Relaxed structures from a DFT study of Sr on Ta's site in Ta3N5 (Cmcm)

They can include metastable forms and reference structures, such as a clean host or a free molecule. Learned potentials proposed many of the starting structures, and made any amorphous part.

A periodic cell (N100SrTa59, charge +1), relaxed in r2SCAN with forces of up to 0.25 eV/Å left:
160
Lattice="5.8084 -5.1308 10.2984 5.8084 -5.1308 -10.2984 13.553 5.1308 0" pbc="T T T"
N 5.805 -5.002 -9.724
Ta 15.462 -1.332 -9.666
N 13.543 -1.954 -9.527
Sr 5.802 -3.653 -7.681
Ta 9.675 -3.053 -7.719
Ta 13.505 -3.105 -7.707
N 15.432 -2.454 -7.703
N 11.607 -2.371 -7.712
N 9.643 -4.621 -6.375
N 13.518 -4.634 -6.369
N 15.547 0.5 -6.372
N 9.7 -1.97 -5.852
N 13.55 -1.955 -5.891
N 17.372 -2.034 -5.921
N 21.354 -2.023 -5.919
Ta 9.685 -6.455 -5.758
Ta 19.362 -1.787 -5.773
Ta 7.743 -1.383 -5.81
N 5.807 -2.004 -5.71
Ta 11.618 -1.355 -5.748
Ta 15.471 -1.349 -5.748
N 5.795 -5.012 -5.537
Ta 17.361 -3.805 -4.484
Ta 9.693 -3.715 -4.518
Ta 13.547 -3.743 -4.523
Ta 15.51 1.384 -4.531
N 15.476 -3.157 -4.373
N 19.358 -3.226 -4.373
N 11.628 -3.148 -4.361
N 13.548 1.984 -4.389
Ta 5.824 -3.454 -4.304
N 3.834 -3.124 -4.295
N 7.794 -3.109 -4.302
N 19.354 -0.417 -4.081
N 9.661 -5.584 -3.944
N 13.626 -5.585 -3.935
N 7.825 -0.461 -3.883
N 11.631 -0.475 -3.907
N 15.473 -0.477 -3.919
N 11.627 -7.613 -2.648
Ta 9.651 -7.069 -2.568
Ta 13.602 -7.088 -2.565
N 13.569 -2.697 -2.56
N 17.418 -2.681 -2.592
N 21.274 -2.673 -2.602
Ta 15.489 -1.999 -2.565
Ta 19.352 -1.934 -2.578
Ta 13.532 3.002 -2.605
N 9.725 -2.679 -2.534
N 5.818 -2.558 -2.463
Ta 3.807 -1.958 -2.527
Ta 11.653 -2.011 -2.55
Ta 7.843 -1.95 -2.518
N 11.599 2.362 -2.546
N 15.474 2.398 -2.519
N 19.369 -0.425 -1.268
N 9.604 -5.592 -1.217
N 13.631 -5.598 -1.22
N 17.437 -5.605 -1.22
N 21.28 -5.621 -1.204
N 3.854 -0.472 -1.167
N 7.802 -0.457 -1.174
N 11.653 -0.481 -1.207
N 15.481 -0.475 -1.213
Ta 11.612 -8.856 -0.851
N 9.655 -8.29 -0.833
N 13.563 -8.286 -0.818
N 19.356 -3.109 -0.839
N 3.888 -3.177 -0.735
N 11.641 -3.164 -0.739
N 15.507 -3.154 -0.749
N 7.774 -3.143 -0.724
N 9.671 1.96 -0.733
N 13.547 2.06 -0.728
Ta 9.705 -3.778 -0.587
Ta 13.572 -3.787 -0.6
Ta 17.433 -3.755 -0.626
Ta 5.844 -3.706 -0.58
Ta 21.303 -3.74 -0.637
Ta 7.729 1.391 -0.578
Ta 11.557 1.357 -0.597
Ta 15.557 1.363 -0.597
N 11.607 -7.194 0.553
Ta 17.411 -6.479 0.621
Ta 11.637 -1.397 0.63
Ta 15.503 -1.397 0.621
Ta 19.378 -1.365 0.586
N 15.493 -7.109 0.721
Ta 9.731 -6.541 0.667
Ta 13.494 -6.538 0.673
N 21.275 -1.994 0.714
Ta 7.778 -1.356 0.655
Ta 3.895 -1.331 0.655
N 5.828 -1.954 0.784
N 9.701 -1.967 0.791
N 13.575 -1.964 0.789
N 17.453 -1.972 0.765
N 11.556 3.109 0.82
N 15.551 3.103 0.824
Ta 13.55 3.413 0.786
N 9.766 -4.664 1.242
N 13.494 -4.657 1.236
N 5.85 -4.648 1.227
N 17.452 -4.624 1.229
N 21.31 -4.619 1.236
N 15.55 0.447 1.244
N 11.579 0.451 1.242
N 3.837 0.504 1.264
N 7.717 0.494 1.258
N 9.559 -7.388 2.589
N 13.654 -7.38 2.591
Ta 5.863 -3.145 2.582
Ta 9.712 -3.135 2.587
Ta 13.555 -3.131 2.583
Ta 17.431 -3.096 2.587
Ta 21.294 -3.054 2.58
N 3.94 -2.468 2.602
N 15.511 -2.453 2.588
N 7.769 -2.441 2.593
N 11.635 -2.446 2.59
N 19.364 -2.301 2.638
Ta 11.465 1.941 2.604
Ta 15.643 1.936 2.604
N 13.556 2.586 2.619
N 9.724 -4.649 3.95
N 13.533 -4.649 3.945
N 17.437 -4.64 3.926
N 5.839 -4.642 3.981
N 11.546 0.446 3.956
N 15.553 0.452 3.964
N 5.829 -1.967 4.419
N 9.699 -1.972 4.389
N 13.566 -1.964 4.388
N 17.429 -1.977 4.419
Ta 9.684 -6.509 4.494
N 21.285 -1.976 4.463
Ta 19.365 -1.373 4.543
Ta 7.796 -1.349 4.541
Ta 11.632 -1.404 4.551
Ta 15.494 -1.398 4.552
Ta 5.838 -3.616 5.743
Ta 9.69 -3.777 5.801
Ta 13.561 -3.788 5.792
Ta 17.407 -3.771 5.768
Ta 15.564 1.329 5.83
N 3.886 -3.16 5.936
N 11.632 -3.171 5.926
N 15.493 -3.162 5.925
N 7.776 -3.127 5.92
N 9.589 -5.595 6.418
N 11.614 -0.505 6.401
N 15.527 -0.506 6.412
N 19.376 -0.381 6.537
N 9.712 -2.704 7.736
N 13.565 -2.704 7.748
Ta 11.631 -2.031 7.743
Ta 15.481 -2.038 7.747
N 19.325 -0.184 7.995
N 11.621 -3.157 9.553
Ta 9.667 -3.722 9.698

A periodic cell (N50SrTa29, charge +1), relaxed in r2SCAN with forces of up to 1.18 eV/Å left:
80
Lattice="0 -10.2616 0 0 0 10.2984 -9.6807 -5.1308 0" pbc="T T T"
Ta -9.674 -6.745 0.434
N -0.004 -7.14 0.494
Ta -7.7 -11.648 0.642
Ta -3.854 -11.599 0.638
Ta -5.815 -6.471 0.629
Ta -1.972 -6.511 0.642
N -5.767 -12.231 0.69
N -3.911 -7.112 0.684
N -7.743 -7.09 0.784
N -1.931 -1.961 0.778
N -7.702 -9.787 1.192
N -3.857 -9.745 1.237
N -1.986 -4.652 1.191
N -5.821 -4.614 1.232
N -9.659 -5.366 1.935
Ta -5.773 -13.302 2.575
N -7.568 -12.404 2.576
Ta -7.768 -8.292 2.57
Sr -0.009 -8.253 2.587
Ta -3.914 -8.172 2.576
N -5.794 -7.485 2.575
N -2.122 -7.251 2.577
Ta -1.922 -3.159 2.568
N -0.001 -2.842 2.55
N -3.883 -2.36 2.573
N -9.655 -5.413 3.153
N -3.85 -9.742 3.914
N -5.823 -4.612 3.918
N -7.696 -9.781 3.954
N -1.98 -4.646 3.957
N -7.753 -7.08 4.353
N -1.925 -1.949 4.357
N -5.767 -12.226 4.457
Ta -7.702 -11.64 4.516
Ta -3.853 -11.595 4.514
N -3.914 -7.107 4.465
Ta -5.822 -6.467 4.517
Ta -1.976 -6.503 4.511
N -0.005 -7.128 4.667
Ta -9.678 -6.691 4.704
Ta -7.719 -8.921 5.78
Ta -3.92 -8.872 5.755
Ta -1.974 -3.784 5.783
Ta -5.767 -3.744 5.753
N -9.68 -8.312 5.929
N -5.844 -8.269 5.927
N -3.84 -3.137 5.922
N -7.7 -13.441 5.961
Ta -0.004 -8.652 6.023
N -1.977 -8.315 5.968
N 0 -0.391 6.288
N -7.653 -10.724 6.401
N -3.874 -10.721 6.364
N -5.801 -5.59 6.367
N -2.052 -5.591 6.4
N -5.725 -12.91 7.723
Ta -7.552 -12.217 7.727
Ta -3.8 -12.211 7.724
N -7.793 -7.757 7.724
N -3.95 -7.793 7.723
N 0 -7.664 7.731
Ta -5.861 -7.087 7.721
Ta -2.113 -7.084 7.724
Ta -9.668 -7.014 7.716
N -1.884 -2.627 7.724
N -7.621 -10.732 9.049
N -3.866 -10.725 9.082
N -5.801 -5.593 9.077
N -2.058 -5.6 9.051
N 0.001 -0.406 9.182
Ta -0.006 -8.663 9.435
N -7.703 -13.447 9.486
N -9.679 -8.342 9.502
N -5.839 -8.272 9.518
N -1.977 -8.319 9.48
N -3.846 -3.145 9.521
Ta -7.708 -8.929 9.661
Ta -3.919 -8.876 9.693
Ta -5.771 -3.75 9.694
Ta -1.985 -3.792 9.658

A periodic cell (N50SrTa29, atomic moments summing to 0.7 μB), relaxed in r2SCAN with forces of up to 0.88 eV/Å left:
80
Lattice="0 -10.2616 0 0 0 10.2984 -9.6807 -5.1308 0" pbc="T T T"
N -9.675 -12.216 0.553
Ta -7.74 -11.664 0.643
Ta -3.875 -11.617 0.588
Ta -5.78 -6.485 0.586
Ta -1.919 -6.527 0.644
N -9.661 -15.188 0.684
N -5.777 -12.247 0.695
N -3.885 -7.121 0.684
Ta -9.666 -6.776 0.729
N -7.691 -7.143 0.77
N -1.967 -2.002 0.77
N -7.704 -9.798 1.213
N -3.839 -9.774 1.21
N -1.957 -4.661 1.211
N -5.835 -4.643 1.208
N -7.615 -12.501 2.557
Sr -0.006 -8.627 2.558
Ta -7.606 -8.301 2.557
Ta -3.855 -8.217 2.558
N -9.67 -7.629 2.558
N -5.764 -7.552 2.557
N -2.066 -7.352 2.558
Ta -2.063 -3.163 2.554
Ta -5.824 -3.086 2.556
N -3.899 -2.434 2.557
N -7.703 -9.798 3.904
N -3.833 -9.773 3.904
N -1.943 -4.659 3.906
N -5.833 -4.643 3.908
N -7.693 -7.146 4.343
N -1.968 -2.003 4.346
N -9.653 -15.189 4.432
N -5.777 -12.247 4.416
N -3.888 -7.122 4.426
Ta -9.668 -6.776 4.392
Ta -7.739 -11.664 4.474
Ta -3.875 -11.616 4.531
Ta -5.785 -6.485 4.532
Ta -1.919 -6.524 4.469
N -9.676 -12.216 4.561
Ta -7.683 -8.922 5.744
Ta -1.983 -3.787 5.748
Ta -9.678 -13.861 5.817
Ta -3.864 -8.886 5.75
Ta -5.806 -3.757 5.753
N -7.702 -13.406 5.932
N -5.799 -8.302 5.908
N -1.959 -8.281 5.939
N -9.668 -8.246 5.855
N -3.863 -3.171 5.904
N -7.68 -10.728 6.36
N -3.853 -10.75 6.36
N -5.811 -5.618 6.363
N -2.001 -5.593 6.362
N -9.674 -5.388 7.026
N -5.763 -12.952 7.708
N -9.67 -12.79 7.707
Ta -3.849 -12.284 7.708
Ta -7.679 -12.232 7.709
N -7.733 -7.898 7.707
N -3.895 -7.822 7.707
Ta -9.662 -7.316 7.708
Ta -5.795 -7.158 7.706
Ta -1.97 -7.096 7.707
N -1.926 -2.753 7.706
N -9.665 -5.39 8.387
N -3.848 -10.75 9.053
N -7.676 -10.727 9.051
N -5.808 -5.619 9.05
N -1.988 -5.591 9.052
N -7.703 -13.409 9.483
N -5.8 -8.302 9.508
N -1.96 -8.281 9.475
N -3.863 -3.174 9.512
Ta 0 -8.731 9.598
N -9.669 -8.241 9.56
Ta -7.684 -8.921 9.665
Ta -3.867 -8.885 9.661
Ta -5.808 -3.758 9.655
Ta -1.986 -3.785 9.667

A periodic cell (N100SrTa59, atomic moments summing to 0.7 μB), relaxed in r2SCAN with forces of up to 0.13 eV/Å left:
160
Lattice="5.8084 -5.1308 10.2984 5.8084 -5.1308 -10.2984 13.553 5.1308 0" pbc="T T T"
Ta 15.485 -1.356 -9.705
N 13.554 -1.961 -9.559
N 5.764 -4.814 -9.314
N 15.47 -2.44 -7.765
Ta 13.54 -3.101 -7.738
Ta 9.69 -3.046 -7.723
N 11.623 -2.384 -7.737
Sr 5.844 -3.41 -7.584
N 9.645 -4.63 -6.394
N 13.539 -4.647 -6.401
N 15.558 0.49 -6.396
N 17.383 -2.027 -5.972
N 21.35 -2.019 -5.982
Ta 19.363 -1.662 -5.963
N 13.565 -1.969 -5.923
Ta 9.691 -6.477 -5.796
N 9.719 -1.99 -5.842
Ta 7.755 -1.359 -5.782
Ta 11.624 -1.369 -5.765
Ta 15.488 -1.357 -5.793
N 5.814 -4.951 -5.705
N 5.817 -1.926 -5.612
Ta 13.551 -3.774 -4.559
Ta 17.388 -3.773 -4.575
Ta 9.694 -3.753 -4.532
Ta 15.491 1.369 -4.536
Ta 5.816 -3.597 -4.355
N 11.639 -3.175 -4.39
N 15.495 -3.185 -4.413
N 19.367 -3.051 -4.444
N 13.539 1.947 -4.424
N 3.844 -3.144 -4.325
N 7.788 -3.142 -4.32
N 9.697 -5.635 -3.964
N 13.555 -5.618 -3.958
N 15.486 -0.507 -3.951
N 11.638 -0.484 -3.932
N 7.865 -0.441 -3.894
N 19.364 -0.206 -2.97
N 11.616 -7.815 -2.646
Ta 9.697 -7.156 -2.587
Ta 13.558 -7.14 -2.584
N 17.429 -2.772 -2.597
N 21.303 -2.763 -2.602
N 9.724 -2.702 -2.574
N 13.576 -2.709 -2.595
Ta 3.829 -1.964 -2.566
Ta 7.818 -1.964 -2.565
Ta 11.643 -2.032 -2.586
Ta 15.488 -2.047 -2.6
N 11.593 2.405 -2.6
N 15.47 2.404 -2.583
Ta 13.537 3.069 -2.597
N 5.819 -2.511 -2.498
Ta 19.368 -2.17 -2.544
N 19.37 -0.282 -1.618
N 9.637 -5.623 -1.266
N 13.602 -5.617 -1.265
N 15.517 -0.513 -1.261
N 17.448 -5.606 -1.25
N 21.266 -5.604 -1.242
N 3.859 -0.464 -1.201
N 7.802 -0.458 -1.203
N 11.61 -0.509 -1.249
N 9.69 -8.31 -0.805
N 13.551 -8.302 -0.805
N 3.86 -3.165 -0.783
N 11.634 -3.181 -0.774
N 15.493 -3.175 -0.776
N 7.782 -3.143 -0.765
N 13.541 1.885 -0.826
N 9.672 1.978 -0.788
Ta 11.625 -8.949 -0.663
N 19.359 -3.092 -0.708
Ta 11.586 1.341 -0.663
Ta 15.505 1.341 -0.669
Ta 9.695 -3.8 -0.641
Ta 13.558 -3.807 -0.635
Ta 17.405 -3.774 -0.62
Ta 21.338 -3.754 -0.611
Ta 5.821 -3.553 -0.558
Ta 7.744 1.393 -0.623
Ta 13.542 3.664 0.482
N 11.629 -7.085 0.602
Ta 17.419 -6.507 0.592
Ta 11.625 -1.398 0.588
Ta 15.481 -1.395 0.581
Ta 3.843 -1.322 0.622
Ta 7.794 -1.347 0.623
N 15.512 -7.126 0.695
Ta 9.751 -6.524 0.65
Ta 13.512 -6.53 0.654
N 17.413 -1.974 0.744
N 21.304 -1.978 0.697
N 5.816 -1.946 0.73
N 11.597 3.115 0.714
N 15.495 3.13 0.722
N 9.696 -1.964 0.758
N 13.558 -1.966 0.752
Ta 19.379 -1.477 0.766
N 5.823 -4.678 1.092
N 17.409 -4.654 1.212
N 9.736 -4.646 1.205
N 13.529 -4.646 1.204
N 21.366 -4.643 1.221
N 3.82 0.505 1.241
N 7.736 0.498 1.225
N 11.575 0.455 1.19
N 15.508 0.453 1.185
N 3.902 -2.472 2.519
N 7.747 -2.455 2.546
N 19.364 -2.395 2.522
Ta 11.548 1.969 2.502
Ta 15.558 1.964 2.504
N 13.551 2.621 2.5
N 9.559 -7.337 2.592
N 13.714 -7.299 2.593
Ta 5.826 -3.155 2.58
Ta 9.691 -3.132 2.559
Ta 13.534 -3.132 2.556
Ta 17.367 -3.13 2.568
Ta 21.349 -3.074 2.578
N 15.482 -2.462 2.558
N 11.619 -2.44 2.56
N 5.827 -4.667 3.868
N 17.404 -4.655 3.903
N 9.714 -4.642 3.925
N 13.525 -4.636 3.928
N 11.594 0.46 3.891
N 15.519 0.461 3.892
N 5.81 -1.978 4.338
N 9.681 -1.959 4.36
N 13.556 -1.954 4.358
N 17.427 -1.982 4.355
N 21.269 -1.997 4.427
Ta 9.69 -6.494 4.519
Ta 7.756 -1.37 4.508
Ta 11.62 -1.384 4.509
Ta 15.483 -1.382 4.518
Ta 19.359 -1.379 4.554
Ta 5.826 -3.755 5.741
Ta 15.547 1.367 5.726
Ta 9.675 -3.761 5.766
Ta 13.562 -3.762 5.767
Ta 17.417 -3.77 5.752
N 3.882 -3.183 5.873
N 7.746 -3.151 5.871
N 11.619 -3.161 5.895
N 15.489 -3.141 5.887
N 19.348 -0.483 6.323
N 9.564 -5.578 6.398
N 11.645 -0.478 6.352
N 15.481 -0.472 6.353
N 9.684 -2.688 7.707
N 13.556 -2.683 7.708
Ta 11.623 -2.017 7.698
Ta 15.481 -2.009 7.705
N 19.372 -0.538 8.92
N 11.625 -3.159 9.504
Ta 9.674 -3.724 9.674

A periodic cell (N50SrTa29, charge +1), relaxed in HSE06 with forces of up to 0.35 eV/Å left:
80
Lattice="0 -10.2616 0 0 0 10.2984 -9.6807 -5.1308 0" pbc="T T T"
N -9.673 -12.221 0.601
Ta -3.871 -11.616 0.6
N -0.036 -10.076 0.593
Ta -5.785 -6.482 0.598
N -5.771 -12.253 0.723
Ta -7.709 -11.655 0.672
N -3.886 -7.131 0.707
Ta -9.669 -6.791 0.74
Ta -1.946 -6.521 0.678
N -7.691 -7.147 0.788
N -1.973 -2.028 0.789
N -7.689 -9.795 1.228
N -3.84 -9.776 1.217
N -1.967 -4.666 1.231
N -5.832 -4.642 1.217
N -7.613 -12.518 2.574
Sr -0.001 -8.71 2.578
Ta -7.602 -8.286 2.572
Ta -3.857 -8.231 2.573
N -9.671 -7.596 2.576
N -5.765 -7.557 2.569
N -2.066 -7.376 2.575
Ta -2.069 -3.152 2.574
Ta -5.82 -3.099 2.578
N -3.901 -2.437 2.579
N -7.694 -9.799 3.919
N -3.838 -9.774 3.93
N -1.962 -4.659 3.926
N -5.834 -4.645 3.938
N -5.778 -12.255 4.432
N -7.689 -7.166 4.361
N -3.895 -7.129 4.433
Ta -9.67 -6.791 4.415
N -1.972 -2.011 4.36
Ta -7.716 -11.653 4.481
N 0 -7.09 4.55
Ta -1.951 -6.518 4.478
N -9.622 -15.206 4.565
Ta -3.874 -11.614 4.554
Ta -5.791 -6.485 4.554
Ta -7.67 -8.922 5.749
Ta -3.87 -8.882 5.76
Ta -0.003 -8.611 5.816
Ta -5.807 -3.751 5.769
Ta -1.996 -3.785 5.751
N -9.667 -8.252 5.876
N -5.799 -8.292 5.932
N -3.866 -3.161 5.925
N -7.701 -13.397 5.96
N -1.976 -8.253 5.953
N -7.669 -10.727 6.364
N -3.848 -10.747 6.371
N -5.819 -5.614 6.371
N -2.012 -5.586 6.367
N -0.161 -0.253 7.136
N -5.761 -12.936 7.725
N -9.672 -12.775 7.726
Ta -3.855 -12.275 7.725
Ta -7.659 -12.211 7.729
N -7.732 -7.892 7.721
N -3.9 -7.808 7.726
Ta -9.664 -7.386 7.726
Ta -5.791 -7.147 7.725
Ta -1.993 -7.076 7.725
N -1.928 -2.746 7.729
N -9.502 -5.385 8.317
N -7.661 -10.72 9.081
N -3.84 -10.748 9.079
N -5.813 -5.615 9.074
N -2.005 -5.593 9.085
N -7.689 -13.385 9.503
N -5.799 -8.289 9.52
N -1.964 -8.275 9.481
N -3.865 -3.166 9.524
Ta -9.676 -13.743 9.638
N -9.672 -8.251 9.574
Ta -7.67 -8.917 9.696
Ta -3.867 -8.88 9.682
Ta -5.802 -3.755 9.679
Ta -2 -3.789 9.698

A periodic cell (N50SrTa29, net moment 1 μB), relaxed in HSE06 with forces of up to 0.11 eV/Å left:
80
Lattice="0 -10.2616 0 0 0 10.2984 -9.6807 -5.1308 0" pbc="T T T"
Ta -3.88 -11.614 0.595
N -0.001 -7.095 0.573
Ta -5.791 -6.484 0.595
N -9.673 -15.189 0.674
N -5.782 -12.254 0.714
Ta -7.743 -11.657 0.655
N -3.895 -7.128 0.705
Ta -9.674 -6.773 0.747
Ta -1.929 -6.525 0.658
N -7.697 -7.154 0.788
N -1.978 -2.014 0.79
N -7.719 -9.796 1.222
N -3.843 -9.773 1.218
N -1.958 -4.663 1.218
N -5.845 -4.643 1.214
Ta -5.83 -13.351 2.571
N -7.613 -12.5 2.572
Sr -0.009 -8.644 2.572
Ta -7.612 -8.296 2.571
Ta -3.859 -8.22 2.574
N -9.678 -7.61 2.573
N -5.772 -7.563 2.571
N -2.078 -7.356 2.572
Ta -2.074 -3.162 2.569
N -3.905 -2.443 2.57
N -7.715 -9.795 3.924
N -3.838 -9.774 3.929
N -1.951 -4.66 3.927
N -5.842 -4.644 3.932
N -5.783 -12.254 4.428
N -7.698 -7.155 4.355
N -3.896 -7.128 4.437
Ta -9.676 -6.772 4.401
N -1.978 -2.017 4.353
N -9.672 -15.188 4.473
Ta -7.744 -11.656 4.493
Ta -1.931 -6.521 4.489
Ta -3.881 -11.616 4.552
N -0.002 -7.096 4.57
Ta -5.794 -6.484 4.553
Ta -7.69 -8.914 5.757
Ta -3.871 -8.875 5.759
Ta -0.006 -8.707 5.837
Ta -1.991 -3.78 5.759
Ta -5.814 -3.747 5.764
N -7.707 -13.389 5.948
N -5.808 -8.293 5.929
N -9.676 -8.225 5.871
N -3.87 -3.163 5.923
N -1.971 -8.262 5.954
N -7.684 -10.721 6.369
N -3.857 -10.746 6.365
N -5.823 -5.614 6.368
N -2.006 -5.587 6.37
N -9.678 -5.378 7.062
N -5.772 -12.94 7.723
N -9.678 -12.785 7.723
Ta -3.857 -12.275 7.722
Ta -7.681 -12.217 7.724
N -7.74 -7.895 7.723
N -3.904 -7.809 7.724
Ta -9.671 -7.304 7.722
Ta -5.804 -7.148 7.723
Ta -1.982 -7.083 7.724
N -1.936 -2.751 7.721
N -9.673 -5.38 8.382
N -7.676 -10.721 9.074
N -3.853 -10.747 9.075
N -5.819 -5.615 9.074
N -2.002 -5.586 9.074
N -7.709 -13.392 9.497
N -5.808 -8.293 9.518
N -1.971 -8.265 9.491
N -3.871 -3.164 9.522
Ta -0.007 -8.71 9.609
N -9.677 -8.223 9.573
Ta -7.69 -8.912 9.683
Ta -3.873 -8.878 9.682
Ta -1.994 -3.778 9.684
Ta -5.816 -3.748 9.677

A periodic cell (N50SrTa29, charge -1), relaxed in HSE06 with forces of up to 0.55 eV/Å left:
80
Lattice="0 -10.2616 0 0 0 10.2984 -9.6807 -5.1308 0" pbc="T T T"
Ta -7.767 -11.659 0.643
Ta -3.884 -11.612 0.598
N -0.003 -7.079 0.561
Ta -5.79 -6.482 0.597
Ta -1.91 -6.523 0.646
N -9.666 -15.178 0.73
N -5.783 -12.251 0.715
N -3.899 -7.122 0.705
Ta -9.677 -6.763 0.748
N -7.701 -7.145 0.791
N -1.977 -2.002 0.79
N -7.732 -9.788 1.219
N -3.846 -9.768 1.219
N -1.946 -4.652 1.217
N -5.846 -4.639 1.217
Ta -5.832 -13.34 2.571
N -7.606 -12.481 2.573
Sr -0.012 -8.587 2.568
Ta -7.625 -8.301 2.573
Ta -3.864 -8.21 2.573
N -5.779 -7.559 2.573
N -2.092 -7.335 2.571
Ta -2.065 -3.168 2.572
N 0.001 -2.481 2.579
N -3.902 -2.438 2.571
N -7.725 -9.788 3.931
N -3.84 -9.769 3.927
N -1.947 -4.651 3.932
N -5.842 -4.64 3.93
N -9.664 -15.171 4.403
N -5.782 -12.251 4.428
N -7.703 -7.145 4.355
N -3.9 -7.123 4.437
Ta -9.679 -6.756 4.41
N -1.977 -2.003 4.357
Ta -7.767 -11.662 4.504
Ta -1.912 -6.523 4.499
Ta -3.885 -11.612 4.553
N -0.004 -7.079 4.578
Ta -5.794 -6.482 4.553
Ta -7.695 -8.907 5.763
Ta -3.863 -8.87 5.762
Ta -1.985 -3.772 5.768
Ta -5.82 -3.742 5.765
N -7.712 -13.383 5.943
Ta -0.005 -8.816 5.869
N -5.806 -8.288 5.926
N -1.961 -8.258 5.949
N -9.675 -8.219 5.88
N -3.869 -3.156 5.922
N -7.686 -10.713 6.377
N -3.862 -10.74 6.368
N -5.816 -5.609 6.37
N -2.001 -5.58 6.375
N -9.676 -5.389 6.986
N -5.77 -12.945 7.723
N -9.675 -12.774 7.721
Ta -3.853 -12.274 7.724
Ta -7.697 -12.224 7.723
N -7.735 -7.884 7.725
N -3.9 -7.812 7.723
Ta -9.665 -7.24 7.722
Ta -5.804 -7.146 7.723
Ta -1.961 -7.088 7.723
N -1.936 -2.752 7.723
N -9.678 -5.384 8.433
N -7.679 -10.712 9.068
N -3.856 -10.741 9.075
N -5.814 -5.61 9.074
N -2 -5.578 9.067
N -7.714 -13.386 9.501
N -5.807 -8.289 9.522
N -1.961 -8.258 9.495
N -3.869 -3.158 9.526
Ta -0.005 -8.819 9.567
N -9.676 -8.21 9.568
Ta -7.695 -8.903 9.678
Ta -3.865 -8.87 9.679
Ta -1.989 -3.771 9.676
Ta -5.823 -3.743 9.676

A periodic cell (N50SrTa29, charge -3), relaxed in HSE06:
80
Lattice="0 -10.2616 0 0 0 10.2984 -9.6807 -5.1308 0" pbc="T T T"
N -0.003 -6.986 0.54
Ta -9.675 -6.561 0.534
Ta -7.761 -11.638 0.628
Ta -3.861 -11.616 0.605
Ta -5.814 -6.486 0.605
Ta -1.919 -6.504 0.628
N -5.766 -12.254 0.701
N -7.737 -7.13 0.748
N -3.917 -7.125 0.689
N -1.94 -1.988 0.752
N -9.653 -15.032 0.997
N -7.733 -9.774 1.215
N -3.855 -9.763 1.223
N -5.829 -4.633 1.222
N -1.959 -4.639 1.212
Ta -5.789 -13.31 2.572
N -7.552 -12.425 2.573
Ta -7.769 -8.252 2.571
Sr -0.017 -8.31 2.573
Ta -3.907 -8.182 2.572
N -5.821 -7.509 2.572
N -2.149 -7.28 2.571
Ta -1.93 -3.117 2.57
N 0 -2.511 2.571
N -3.86 -2.385 2.57
N -7.726 -9.774 3.932
N -3.851 -9.763 3.923
N -5.829 -4.633 3.924
N -1.959 -4.639 3.933
N -9.639 -15.033 4.149
N -5.766 -12.253 4.441
N -7.738 -7.131 4.394
N -1.94 -1.988 4.39
Ta -7.763 -11.639 4.521
Ta -3.862 -11.615 4.544
N -3.918 -7.126 4.453
Ta -5.817 -6.485 4.542
Ta -1.922 -6.501 4.521
N -0.005 -6.987 4.604
Ta -9.677 -6.561 4.614
Ta -9.679 -14.079 5.813
Ta -7.724 -8.918 5.767
Ta -3.873 -8.875 5.759
Ta -1.957 -3.785 5.771
Ta -5.807 -3.747 5.756
N -7.731 -13.435 5.934
N -9.678 -8.37 5.925
N -5.81 -8.287 5.931
N -1.939 -8.308 5.935
N -3.865 -3.151 5.924
N -7.661 -10.736 6.388
N -3.868 -10.739 6.369
N -5.81 -5.608 6.369
N -2.019 -5.604 6.389
N -0.017 -0.55 6.459
N -5.788 -12.961 7.722
N -9.673 -12.886 7.722
Ta -7.72 -12.271 7.724
Ta -3.855 -12.278 7.724
N -7.727 -7.846 7.723
N -3.882 -7.83 7.723
Ta -9.67 -7.219 7.722
Ta -5.801 -7.15 7.724
Ta -1.926 -7.141 7.724
N -1.949 -2.721 7.722
N -0.004 -0.551 8.985
N -7.652 -10.738 9.055
N -3.864 -10.739 9.072
N -5.808 -5.608 9.072
N -2.017 -5.604 9.052
N -7.732 -13.436 9.512
N -9.679 -8.37 9.52
N -5.811 -8.288 9.515
N -1.94 -8.308 9.51
N -3.866 -3.152 9.521
Ta 0 -8.95 9.629
Ta -7.727 -8.917 9.673
Ta -3.877 -8.875 9.681
Ta -1.958 -3.785 9.671
Ta -5.809 -3.747 9.686
